DFT results

2H-silicon; PBE; calculated electronic band gap 0.41 eV [experimental value: band gap = 1.2 eV (4-layer polytype, optical transmission)]